Benchmark for CaRuO3 (Pnma)

### Debye temperature
| source | value | notes |
|---|---|---|
| r²SCAN | 573 K | calculated |
| expt. | 370 K | orthorhombic distorted perovskite, ceramic, calorimetric, from T^3 term, 3-10 K, thermal-relaxation calorimetry |

### Volume
| source | value | notes |
|---|---|---|
| SevenNet-0 (machine-learned potential) | 11.75 Å³/atom | calculated |
| PBE | 11.6 Å³/atom | calculated |
| r²SCAN | 11.33 Å³/atom | calculated |
| MACE-MPA-0 (machine-learned potential) | 11.7 Å³/atom | calculated |
| PBEsol | 11.09 Å³/atom | calculated |
| CHGNet 0.3.0 (machine-learned potential) | 11.73 Å³/atom | calculated |
| expt. | 11.29 Å³/atom | diffraction |

### Band gap
| source | value | notes |
|---|---|---|
| r²SCAN+rVV10 | 0.00 eV | calculated |
| HSE06+D3(BJ) | 0.00 eV | calculated |
| PBE | 0.00 eV | calculated |
| PBEsol | 0.00 eV | calculated |
| HSEsol | 0.00 eV | calculated |
| MS-PBEl | 0.00 eV | calculated |
| r²SCAN | 0.00 eV | calculated |
| PBEsol+DMFT | 0.00 eV | calculated |
| HSE06 | 0.00 eV | calculated |
| expt. | 0 eV | a metal, no gap |